Benchmark for Eu2Au3In4 (P-62m)

Volume: calculated: r2SCAN meta-GGA 24.45 Å³/atom | experiment: 24.29 Å³/atom (diffraction)